{"formula": "Mg3Ga2Se6", "sg": "R3", "xc": "HSE", "calculated band gap [eV]": 2.38}
{"formula": "Zr4TiN5", "sg": "I4/m", "xc": "anisotropic Eliashberg theory in r2SCAN", "superconducting temperature by anisotropic Eliashberg theory in r2SCAN, with any correction for spin-orbit coupling [K]": 15.8}
{"formula": "NdZnSbO", "sg": "P4/nmm", "xc": "HSEsol, of the electrons alone, at long wavelengths", "birefringence": 0.470, "refractive index": 3.154}
{"formula": "CaNiAs2O7", "sg": "P21/c", "case": "(12-2) surface", "xc": "r2SCAN+U", "surface energy [J/m²]": 0.77}
{"formula": "Sr2Zn6Si3", "sg": "P-62m", "xc": "r²SCAN", "ratio of the second-greatest to the greatest of the three principal plasma energies": 0.49, "share of sunlight that a flat surface absorbs [%]": 51, "transmittance of daylight through a film 200 nm thick [%]": 0.00, "plasmonic quality −ε1/ε2 at 555 nm": 0.00, "reflectance at 555 nm [%]": 53, "contrast of the reflectance between polarisations at 555 nm [points]": 3}
{"formula": "Sc4ZnAl3", "sg": "Im-3m", "xc": "r²SCAN", "shear modulus [GPa]": 50, "Young's modulus [GPa]": 124}
{"formula": "Hg3BeSe4", "sg": "I-42m", "xc": "r²SCAN", "electron-phonon coupling λ with 0.1 holes per atom in r2SCAN": 0.50, "logarithmic mean energy of the phonons that couple with 0.1 holes per atom in r2SCAN [meV]": 7.4, "superconducting temperature by anisotropic theory with 0.1 holes per atom in r2SCAN [K]": 0.9, "superconducting temperature with 0.1 holes per atom in r2SCAN [K]": 0.8}
{"formula": "SrGa4Se7", "sg": "Pmn21", "xc": "r2SCAN+rVV10", "lattice thermal conductivity in its best direction at 300 K by the Boltzmann equation in r2SCAN [W/(m K)]": 1.21}
{"formula": "theta-Ni2Si(11-20) surface", "case": "no spin", "xc": "r²SCAN", "work function [eV]": 5.09, "experiment": "Ni2Si (Pnma): work function = 4.94 eV"}
{"formula": "Hf2InC MAX phase", "sg": "P63/mmc", "xc": "phonons alone in r2SCAN, at 300 K", "mean free path of electrons at 300 K in r2SCAN [nm]": 16.2}
{"formula": "cubic HfV2O7", "sg": "Pa-3", "xc": "r2SCAN+U", "shear modulus [GPa]": 34, "Young's modulus [GPa]": 89, "experiment": "HfV2O7 (Pa-3): Young's modulus = 73 GPa (film, nanoindentation)"}
{"formula": "PbHo2O2", "sg": "Cmcm", "xc": "HSE", "density [g/cm³]": 9.27, "energy above competing phases [meV/atom]": -39}
{"formula": "scheelite-type TbCrO4", "xc": "r2SCAN+U", "bulk modulus [GPa]": 160}
{"formula": "VBO4", "sg": "I-4", "xc": "r²SCAN", "density [g/cm³]": 2.48, "energy above competing phases [meV/atom]": 17, "cohesive energy [eV/atom]": 6.19}
{"formula": "MgAg3In3", "sg": "R-3", "xc": "r²SCAN", "density [g/cm³]": 7.40, "energy above competing phases [meV/atom]": 26, "cohesive energy [eV/atom]": 2.59, "states at Fermi level [per eV per atom]": 0.24}
{"formula": "CdAlBiTe", "sg": "R3m", "xc": "r²SCAN", "lattice thermal conductivity in its best direction at 300 K by the Boltzmann equation in r2SCAN [W/(m K)]": 7.02}